Computed values

With r2SCAN+U, quasi-harmonic to first order, we obtain for Ni15Ti4O24 (P-3m1) a r2SCAN+U mean linear CTE at room temperature of 7.2 ×10⁻⁶ K⁻¹, a mean αL (r²SCAN+U, 300–1000 K) of 8.6 ×10⁻⁶ K⁻¹, an average Grüneisen parameter at room temperature (r2SCAN+U) of 1.29 and a (∂p/∂T)_V (300 K, r2SCAN+U) of 4.05 MPa/K.
Calculations on double perovskite La2MnTiO6 with r2SCAN+U, quasi-harmonic to first order yield a r2SCAN+U mean linear CTE at room temperature of 8.5 ×10⁻⁶ K⁻¹, a mean αL (r²SCAN+U, 300–1000 K) of 9.6 ×10⁻⁶ K⁻¹, an average Grüneisen parameter at room temperature (r2SCAN+U) of 1.49 and a (∂p/∂T)_V (300 K, r2SCAN+U) of 3.94 MPa/K.
With r2SCAN+U, quasi-harmonic to first order, we obtain for Li5Cr2V5O12 (P1) a r2SCAN+U mean linear CTE at room temperature of 10.2 ×10⁻⁶ K⁻¹, a mean αL (r²SCAN+U, 300–1000 K) of 12.4 ×10⁻⁶ K⁻¹, an average Grüneisen parameter at room temperature (r2SCAN+U) of 1.29 and a (∂p/∂T)_V (300 K, r2SCAN+U) of 4.46 MPa/K.
With r2SCAN+U, quasi-harmonic to first order, we obtain for Li5V3O8 (C2/m) a r2SCAN+U mean linear CTE at room temperature of 15.2 ×10⁻⁶ K⁻¹, a mean αL (r²SCAN+U, 300–1000 K) of 17.9 ×10⁻⁶ K⁻¹, an average Grüneisen parameter at room temperature (r2SCAN+U) of 1.46 and a (∂p/∂T)_V (300 K, r2SCAN+U) of 5.26 MPa/K.
With r2SCAN+U, quasi-harmonic to first order, we obtain for CaMn3O4 (Pm-3m) a r2SCAN+U mean linear CTE at room temperature of 15.0 ×10⁻⁶ K⁻¹, a mean αL (r²SCAN+U, 300–1000 K) of 16.2 ×10⁻⁶ K⁻¹, an average Grüneisen parameter at room temperature (r2SCAN+U) of 2.11 and a (∂p/∂T)_V (300 K, r2SCAN+U) of 6.40 MPa/K.
Calculations on MoBO4 (I4_1/amd) with r2SCAN+U, quasi-harmonic to first order yield a r2SCAN+U mean linear CTE at room temperature of 3.1 ×10⁻⁶ K⁻¹, a mean αL (r²SCAN+U, 300–1000 K) of 4.6 ×10⁻⁶ K⁻¹, an average Grüneisen parameter at room temperature (r2SCAN+U) of 0.80 and a (∂p/∂T)_V (300 K, r2SCAN+U) of 2.21 MPa/K.
With r2SCAN+U, quasi-harmonic to first order, we obtain for LiMoO2 (R-3m) a r2SCAN+U mean linear CTE at room temperature of 15.9 ×10⁻⁶ K⁻¹, a mean αL (r²SCAN+U, 300–1000 K) of 18.0 ×10⁻⁶ K⁻¹, an average Grüneisen parameter at room temperature (r2SCAN+U) of 1.42 and a (∂p/∂T)_V (300 K, r2SCAN+U) of 4.53 MPa/K.
Calculations on MgRh2TiO6 (R3) with r2SCAN+U, quasi-harmonic to first order yield a r2SCAN+U mean linear CTE at room temperature of 5.9 ×10⁻⁶ K⁻¹, a mean αL (r²SCAN+U, 300–1000 K) of 7.5 ×10⁻⁶ K⁻¹, an average Grüneisen parameter at room temperature (r2SCAN+U) of 1.28 and a (∂p/∂T)_V (300 K, r2SCAN+U) of 3.76 MPa/K.
Calculations on Ca3Mo2O7 (Cc) with r2SCAN+U, quasi-harmonic to first order yield a r2SCAN+U mean linear CTE at room temperature of 7.6 ×10⁻⁶ K⁻¹, a mean αL (r²SCAN+U, 300–1000 K) of 8.9 ×10⁻⁶ K⁻¹, an average Grüneisen parameter at room temperature (r2SCAN+U) of 1.34 and a (∂p/∂T)_V (300 K, r2SCAN+U) of 3.45 MPa/K.
Calculations on TiTaO4 (I4_1md) with r2SCAN+U, quasi-harmonic to first order yield a r2SCAN+U mean linear CTE at room temperature of 3.3 ×10⁻⁶ K⁻¹, a mean αL (r²SCAN+U, 300–1000 K) of 4.4 ×10⁻⁶ K⁻¹, an average Grüneisen parameter at room temperature (r2SCAN+U) of 0.80 and a (∂p/∂T)_V (300 K, r2SCAN+U) of 2.19 MPa/K.
Calculations on Zn3FeB6O13 (Cm) with r2SCAN+U, quasi-harmonic to first order yield a r2SCAN+U mean linear CTE at room temperature of 3.3 ×10⁻⁶ K⁻¹, a mean αL (r²SCAN+U, 300–1000 K) of 5.3 ×10⁻⁶ K⁻¹, an average Grüneisen parameter at room temperature (r2SCAN+U) of 0.74 and a (∂p/∂T)_V (300 K, r2SCAN+U) of 1.88 MPa/K.
Calculations on SrMn2O3 (Cmc2_1) with r2SCAN+U, quasi-harmonic to first order yield a r2SCAN+U mean linear CTE at room temperature of 4.0 ×10⁻⁶ K⁻¹, a mean αL (r²SCAN+U, 300–1000 K) of 5.3 ×10⁻⁶ K⁻¹, an average Grüneisen parameter at room temperature (r2SCAN+U) of 0.49 and a (∂p/∂T)_V (300 K, r2SCAN+U) of 1.10 MPa/K.
With r2SCAN+U, quasi-harmonic to first order, we obtain for Cu2O(SeO3) (P213) a r2SCAN+U mean linear CTE at room temperature of 8.3 ×10⁻⁶ K⁻¹, a mean αL (r²SCAN+U, 300–1000 K) of 9.6 ×10⁻⁶ K⁻¹, an average Grüneisen parameter at room temperature (r2SCAN+U) of 0.66 and a (∂p/∂T)_V (300 K, r2SCAN+U) of 1.66 MPa/K.
With r2SCAN+U, quasi-harmonic to first order, we obtain for Cs3NiO3 (P2_1/c) a r2SCAN+U mean linear CTE at room temperature of 21.8 ×10⁻⁶ K⁻¹, an average Grüneisen parameter at room temperature (r2SCAN+U) of 1.18 and a (∂p/∂T)_V (300 K, r2SCAN+U) of 1.86 MPa/K.
With r2SCAN+U, quasi-harmonic to first order, we obtain for Pb2MoO4 (P-42_1c) a r2SCAN+U mean linear CTE at room temperature of 6.7 ×10⁻⁶ K⁻¹, a mean αL (r²SCAN+U, 300–1000 K) of 7.7 ×10⁻⁶ K⁻¹, an average Grüneisen parameter at room temperature (r2SCAN+U) of 0.42 and a (∂p/∂T)_V (300 K, r2SCAN+U) of 0.84 MPa/K.
With r2SCAN+U, quasi-harmonic to first order, we obtain for Mg9Fe3Al8Si12O48 (C2) a r2SCAN+U mean linear CTE at room temperature of 9.6 ×10⁻⁶ K⁻¹, a mean αL (r²SCAN+U, 300–1000 K) of 11.3 ×10⁻⁶ K⁻¹, an average Grüneisen parameter at room temperature (r2SCAN+U) of 1.71 and a (∂p/∂T)_V (300 K, r2SCAN+U) of 4.93 MPa/K.
With r2SCAN+U, quasi-harmonic to first order, we obtain for samarium orthovanadate (P2_1/c) a r2SCAN+U mean linear CTE at room temperature of 6.8 ×10⁻⁶ K⁻¹, a mean αL (r²SCAN+U, 300–1000 K) of 7.9 ×10⁻⁶ K⁻¹, an average Grüneisen parameter at room temperature (r2SCAN+U) of 0.99 and a (∂p/∂T)_V (300 K, r2SCAN+U) of 2.33 MPa/K. In the lab, SmVO4 (I41/amd) shows a linear thermal expansion coefficient of 5.77 10⁻⁶/K (303 to 1173 K, high-temperature powder XRD).